{"formula": "Tl", "sg": "P63/mmc", "case": "at 1.5 GPa", "xc": "SevenNet-l3i5 (machine-learned potential)", "volume per atom [A^3/atom]": 29.7, "expt.": "Tl (P63/mmc) at ambient pressure: volume = 28.04 Å³/atom (5 K, diffraction)"}